Task: estimate the HSE result for the neutral Y vacancy in barium yttrium oxide (Cmcm) (calculated in a cell of 28 atoms).
Answer: theoretical widest gap in the density of states around E_F 2.410 eV, theoretical ε(lowest unoccupied) − ε(highest occupied) 1.433 eV, total spin magnetic moment of the cell 3 μ_B and maximum atom-resolved spin moment 0.875 μ_B

Q: What does HSE12 give for a (112̄0) thin film of Li₂TlAsI₆ (around 11 Å in thickness, indices relative to the ordered structure's axes, outermost I exchanged for Cl) (remark: doubtful: a label or description may not fit the structure that was computed)?
A: The theoretical smallest valence-to-conduction band gap at the same k-point is 2.680 eV.

Task: estimate the r2SCAN+rVV10 result for WTe₃ (P2₁/m).
Answer: electronic DOS in a window of about ±0.4 eV centered on the Fermi energy 0.388 states/eV per atom

Task: estimate the HSE result for silver thioarsenate (Pmn2₁).
Answer: theoretical ε(lowest unoccupied) − ε(highest occupied) 1.602 eV

Task: estimate the r2SCAN+D3(BJ) result for a sheet of BiSBr (P21/m) (1 layer).
Answer: cleavage energy 0.22 J m⁻²

Q: What does GGA-PBEsol give for neutral Bi on the S site in RhBiS₂ (R3̄m) (calculated in a cell of 28 atoms) (remark: doubtful)?
A: The electronic DOS in a window of about ±0.4 eV centered on the Fermi energy is 0.328 states/eV per atom.

Task: estimate the HSE result for the (001) surface of polonium (Pm3̄m) (film thickness 9.9 Å).
Answer: WF 4.32 eV

Q: What does MACE-MPA-0 (machine-learned potential) give for Fe₄Al₃ (I4/mmm)?
A: The C44 is 105.4 GPa, the Voigt-Reuss-Hill Poisson ratio ν_VRH is 0.280, the v_L (polycrystal) is 6.104 km/s, the aggregate shear-wave velocity V_S is 3.373 km/s and the θ_D from the mean sound velocity is 480.2 K.

Q: What does HSE give for the (112̄0) surface of YCu₂As₂ (P3̄m1) (film thickness 8.1 Å) (remark: doubtful: it includes the strain energy of another functional's geometry)?
A: The surface energy γ is 0.91 J m⁻².

Task: estimate the rMS-RPBEl result for Ti2AgAl3 (P3m1) (remark: doubtful: it includes the strain energy of another functional's geometry).
Answer: formation energy -0.13 eV/atom

Task: estimate the SevenNet-l3i5 (machine-learned potential) result for Pt2Co3Ni2Al7 (P2/m).
Answer: volume 12.7 Å3/atom

Q: What does GGA-PBEsol give for a neutral As-on-Al antisite (site 7 of 7) in InAl7P4As4 (Pm) (32-atom cell)?
A: The theoretical ε(lowest unoccupied) − ε(highest occupied) is 0.117 eV.

Task: estimate the GGA-PBEsol result for the (112̄0) surface of ilmenite-type calcium tin oxide (film thickness 8.3 Å).
Answer: electron affinity 4.18 eV

Task: estimate the GGA-PBEsol result for an In substitutional on Sn in Au₂Zn₃Sn₂ (P6₃/mmc) (1-in-12 replacement).
Answer: substitution energy E_sub -0.21 eV

Q: What does HISS give for the (112̄0) surface of NbAu₂ (P6/mmm) (film thickness 11.6 Å)?
A: The theoretical energy band gap is 0.00 eV.

Task: estimate the GGA-PBEsol result for Ba3PdPt2Mn3Ga3 (Cm).
Answer: magnetization M 0.80 μ_B/atom

Experiment gives CaCu2O3 (Pmmn) a = 9.949 Å (orthorhombic buckled two-leg ladder, 10 K, Pmmn setting, neutron powder diffraction, on the paper's own axes).
Task: estimate the r²SCAN result for CaCu₂O₃ (Pmmn).
Answer: lattice parameter a 4.086 Å, unit cell dimension b 10.07 Å and unit-cell edge length c 3.561 Å

Q: What does DFT-LDA give for RuCu₃Al₈ (Pm3̄m)?
A: The electronic DOS in a window of about ±0.4 eV centered on the Fermi energy is 0.417 states/eV per atom.

In experiments on LaNbO4 (C2/c), the optical gap is 4.35 eV (from a fit that allows for excitons, at an unstated temperature, by diffuse reflectance, on a powder).
Task: estimate the DD-r2SCANH result for an As substitutional on Nb in scheelite lanthanum niobate (25% As-doped).
Answer: theoretical widest gap in the density of states around E_F 6.877 eV and theoretical ε(lowest unoccupied) − ε(highest occupied) 6.877 eV

Q: What does HSE give for the (100) surface of WRuNi2 (I-4m2) (7.4 Å film)?
A: The theoretical energy band gap is 0.00 eV.

Q: What does PET-OMat-S+D3(BJ) (machine-learned potential) give for neutral I on the Cl site (site 2 of 3) in ordered BeCl₁.₅I₀.₅ (Cm) (36-atom host supercell, chemical potentials taken from the elemental phases)?
A: The energy of formation is 1.36 eV.

Q: What does optB88-vdW give for TiPdGe (P-62m)?
A: The electronic DOS in a window of about ±0.4 eV centered on the Fermi energy is 0.652 states/eV per atom.

Task: estimate the GGA-PBEsol result for Cu2C2N2SeS (Pm).
Answer: volume 17.8 Å3/atom

Q: What does HSE give for La₃CrAlS₇ (P6₃) (remark: doubtful)?
A: The theoretical widest gap in the density of states around E_F is 1.812 eV.